Simulation summary

SrNi2TeO6 (space group R3, #146)
functional: r²SCAN+U
cell volume per atom: 12.0 A^3/atom

Ba2InN (space group Cmcm, #63)
functional: r²SCAN+rVV10
cell volume per atom: 29.5 A^3/atom

CeRhSb (space group Pnma, #62)
functional: DFT-r2SCAN
cell volume per atom: 22.6 A^3/atom
expt.: volume 22.53 Å³/atom (293 K, diffraction)

cubic inverse perovskite Ba3SnN
functional: r²SCAN+rVV10
cell volume per atom: 33.3 A^3/atom

Y3NiGa3Ge2 (space group P-62m)
functional: DFT-r2SCAN
cell volume per atom: 19.2 A^3/atom

Ra4Pd (space group P2/m)
functional: r²SCAN+rVV10
cell volume per atom: 57.9 A^3/atom

MgNiSi2O6 (space group Pbca, #61)
functional: r²SCAN+U
cell volume per atom: 10.4 A^3/atom

KAc2US6 (space group R3, #146)
functional: r²SCAN+rVV10
cell volume per atom: 30.1 A^3/atom

Ta2Se3 (space group C2/m, #12)
functional: DFT-r2SCAN
cell volume per atom: 20.6 A^3/atom

BaNi4Sb12 (space group Im-3, #204)
functional: DFT-r2SCAN
cell volume per atom: 23.8 A^3/atom

Co3(PO4)2·H2O (space group P2_1/c, #14)
functional: r²SCAN+U
cell volume per atom: 11.2 A^3/atom
expt.: volume 11.00 Å³/atom (150 K, diffraction)

Ti3PdAl2C (space group Fd-3m)
functional: DFT-r2SCAN
cell volume per atom: 14.0 A^3/atom